r2SCAN run on triclinic Sc₃AgS₄Cl₂ [No. 1] finished: V/N = 23.0 Å3/atom
r²SCAN+U+rVV10 run on alpha-CoV2O6 [C2/m] finished: V/N = 10.8 Å3/atom [experimental value: CoV2O6 (C2): volume 11.12 Å³/atom (diffraction)]
r2SCAN run on monoclinic PbLi₂O₃ [No. 12] finished: V/N = 10.8 Å3/atom
HSE06 run on BaCuAuO4 [C2/c] finished: V/N = 14.2 Å3/atom
r2SCAN run on triclinic Bi₃GeVMoO₁₂ [No. 1] finished: V/N = 13.4 Å3/atom
r2SCAN run on rhombohedral AlIn₃₁CdCa₁₅O₆₄ [No. 160] finished: V/N = 14.2 Å3/atom
r2SCAN run on HfTi4N5 [C2/m] finished: V/N = 10.0 Å3/atom
HSEsol run on trigonal Ga₄Zn₃Ge₆N₁₄ [No. 143] finished: V/N = 11.4 Å3/atom